DFT results

SnBi2Se2Te2 [R3m], (0001) biaxial strain, ε = +0.8%
functional: rVV10
a: 4.418 Å
c-axis lattice parameter: 40.78 Å
theoretical density: 6.864 g/cm3
mean nearest-neighbour (NN) spacing: 3.018 Å
min. Bi–1NN distance: 2.937 Å
distance from Bi to its farthest first-shell neighbor: 3.265 Å

Mg2Y2LuIn [P-3m1]
functional: r2SCAN
a: 5.299 Å
c-axis lattice parameter: 6.494 Å
theoretical density: 5.428 g/cm3
mean nearest-neighbour (NN) spacing: 3.168 Å
min. Mg–1NN distance: 3.135 Å
distance from Mg to its farthest first-shell neighbor: 3.789 Å

Mg3ZnO4 [C2/m], (010) biaxial strain, ε = +0.8%
functional: r2SCAN
a: 9.962 Å
cell length b: 2.971 Å
c-axis lattice parameter: 5.204 Å
theoretical density: 4.430 g/cm3
mean nearest-neighbour (NN) spacing: 2.106 Å
min. O–1NN distance: 2.097 Å

KH2I [P21/m]
functional: r²SCAN+D3(BJ)
a: 4.866 Å
cell length b: 4.989 Å

Mg2SSe [P-4m2], -2.4% axial strain in the [001] direction
functional: r2SCAN
a: 4.140 Å
c-axis lattice parameter: 5.648 Å
theoretical density: 2.738 g/cm3
mean nearest-neighbour (NN) spacing: 2.485 Å
min. S–1NN distance: 2.464 Å
distance from S to its farthest first-shell neighbor: 2.464 Å

Ti6CSb [R-3]
functional: r2SCAN
a: 8.005 Å
c-axis lattice parameter: 7.021 Å
theoretical density: 5.382 g/cm3
mean nearest-neighbour (NN) spacing: 2.186 Å

HfTi2C3 [P-3m1]
functional: PBEsol
a: 3.678 Å
c-axis lattice parameter: 13.09 Å
theoretical density: 6.719 g/cm3
mean nearest-neighbour (NN) spacing: 2.106 Å
min. Ti–1NN distance: 2.095 Å
distance from Ti to its farthest first-shell neighbor: 2.209 Å

CdZnSe2 [P-4m2], (001) biaxial strain, ε = +2%
functional: r2SCAN
a: 4.231 Å
c-axis lattice parameter: 5.809 Å
theoretical density: 5.361 g/cm3
mean nearest-neighbour (NN) spacing: 2.529 Å
min. Se–1NN distance: 2.488 Å
distance from Se to its farthest first-shell neighbor: 2.649 Å

Li2LuO6I [R-3], pressurized to 8 GPa
functional: r2SCAN
a: 5.031 Å
c-axis lattice parameter: 14.50 Å
theoretical density: 6.454 g/cm3
mean nearest-neighbour (NN) spacing: 1.899 Å

Be2Zn3Se5 [R3m]
functional: HSE06
a: 3.875 Å
c-axis lattice parameter: 47.76 Å
theoretical density: 4.885 g/cm3
mean nearest-neighbour (NN) spacing: 2.333 Å

Cu2In [Cmcm], (001) biaxial strain, ε = +1%
functional: r2SCAN
a: 8.893 Å
cell length b: 4.789 Å
c-axis lattice parameter: 4.264 Å
theoretical density: 8.850 g/cm3
mean nearest-neighbour (NN) spacing: 2.578 Å
min. In–1NN distance: 2.710 Å

BaHgAsH [P4/nmm], (001) biaxial strain, ε = -1.5%
functional: PBEsol
a: 4.462 Å
theoretical density: 7.952 g/cm3
mean nearest-neighbour (NN) spacing: 2.710 Å
min. H–1NN distance: 2.613 Å
distance from H to its farthest first-shell neighbor: 2.613 Å
(001) out-of-plane strain: 3.025 %

Cd2Ge2P3Sb [C2]
functional: r2SCAN
a: 12.54 Å
cell length b: 5.875 Å
c-axis lattice parameter: 5.973 Å
theoretical density: 4.957 g/cm3
mean nearest-neighbour (NN) spacing: 2.432 Å
β (conventional cell): 117.1 °

InGaAl2P4 [P-42m], +1.6% axial strain in the [001] direction
functional: r2SCAN
a: 5.551 Å
c-axis lattice parameter: 5.643 Å
theoretical density: 3.460 g/cm3
mean nearest-neighbour (NN) spacing: 2.401 Å
min. In–1NN distance: 2.520 Å
distance from In to its farthest first-shell neighbor: 2.520 Å

Fe2P-type Pt2Ge [P-62m]
functional: r2SCAN
a: 6.721 Å
c-axis lattice parameter: 3.560 Å
theoretical density: 16.55 g/cm3
mean nearest-neighbour (NN) spacing: 2.482 Å
Pt–neighbour distance averaged over the 10 closest atoms: 2.775 Å
expt.: a = 6.68, c = 3.53 Å (Fe2P type)

Li2Nb2Se3S [P3m1], -1.5% axial strain in the [11-20] direction
functional: HSE06
a: 3.447 Å
c-axis lattice parameter: 13.45 Å
theoretical density: 5.677 g/cm3
mean nearest-neighbour (NN) spacing: 2.564 Å
min. Nb–1NN distance: 2.499 Å
distance from Nb to its farthest first-shell neighbor: 2.604 Å

ZrIr2Co [C2/m]
functional: PBEsol
a: 5.464 Å
cell length b: 5.462 Å
c-axis lattice parameter: 3.849 Å
theoretical density: 15.46 g/cm3
mean nearest-neighbour (NN) spacing: 2.726 Å
Co–neighbour distance averaged over the 12 closest atoms: 2.728 Å

Pb2TiNbO6 [P4/mmm], -1% biaxial strain in the (001) plane
functional: r2SCAN
a: 3.962 Å
c-axis lattice parameter: 8.059 Å
theoretical density: 8.550 g/cm3
mean nearest-neighbour (NN) spacing: 2.132 Å
min. Nb–1NN distance: 1.981 Å
distance from Nb to its farthest first-shell neighbor: 2.033 Å

CdZn4Se4Te [R3m], +1.6% biaxial strain in the (11-20) plane
functional: r2SCAN
a: 4.151 Å
c-axis lattice parameter: 51.94 Å
theoretical density: 5.328 g/cm3
mean nearest-neighbour (NN) spacing: 2.517 Å
min. Te–1NN distance: 2.658 Å
distance from Te to its farthest first-shell neighbor: 2.755 Å

LaMnSi2 [Cmcm]
functional: r2SCAN
a: 4.282 Å
cell length b: 17.68 Å
c-axis lattice parameter: 4.166 Å
theoretical density: 5.265 g/cm3
mean nearest-neighbour (NN) spacing: 2.640 Å
expt.: a = 4.191, b = 17.68, c = 4.073 Å (powder X-ray diffraction, on the paper's own axes)

Ta2V2WCr [P4mm]
functional: r2SCAN
a: 3.090 Å
c-axis lattice parameter: 9.409 Å
theoretical density: 12.93 g/cm3
mean nearest-neighbour (NN) spacing: 2.633 Å

rhombohedral S [R-3], pressurized to 0.5 GPa
functional: HSE06+D3
a: 10.76 Å
c-axis lattice parameter: 4.367 Å
theoretical density: 2.188 g/cm3
mean nearest-neighbour (NN) spacing: 2.043 Å
min. S–1NN distance: 2.043 Å
distance from S to its farthest first-shell neighbor: 2.043 Å
expt.: S (epsilon rhombohedral (S6 rings), R-3) at ambient pressure: density 2.14 g/cm³; S (rhombohedral, S6 rings, R-3) at ambient pressure: a = 10.818, c = 4.28 Å (298 K, X-ray diffraction)

Cs3Rb5S4 [Pm]
functional: r2SCAN
a: 8.409 Å
cell length b: 5.232 Å
c-axis lattice parameter: 10.29 Å
theoretical density: 3.501 g/cm3
mean nearest-neighbour (NN) spacing: 3.345 Å
β (conventional cell): 90.25 °

Ba3W2O9 [R-3m]
functional: r2SCAN
a: 5.742 Å
c-axis lattice parameter: 20.90 Å
theoretical density: 7.710 g/cm3
mean nearest-neighbour (NN) spacing: 2.092 Å
Ba–neighbour distance averaged over the 12 closest atoms: 2.887 Å